Computed values

* UPTe [I4/mmm]: PBE atomic volume 24 Å³/atom [measured: volume = 23.85 Å³/atom (diffraction)]
* TiRuSi [Ima2]: PBE mass density 6.85 g/cm³, decomposition energy ΔE$_d$ (compound minus competing phases) -31 meV per atom, E$_{coh}$ per atom 6.40 eV per atom, density of states at the Fermi energy 0.35 per eV per atom
* BaNi$_3$P [I4mm]: r2SCAN+rVV10 (remark: the magnetic order is undecided) net magnetization 0.1 Bohr magnetons per atom
* LiPb$_2$O$_2$Cl [Cm]: r2SCAN+rVV10 net magnetization 0.0 Bohr magnetons per atom
* davemaoite (calcium metasilicate) [Pm$\bar{3}$m]: PBE shear modulus 150 GPa, elastic modulus 366 GPa
* BYF [C2/m]: r2SCAN+rVV10 bulk modulus 94 GPa
* dicesium trisulfide [Cmc2$_1$]: PBE heat of formation -0.8 eV per atom
* Sr$_2$Fe$_2$O$_5$ [I4/mmm]: r2SCAN+U mass density 3.48 g/cm³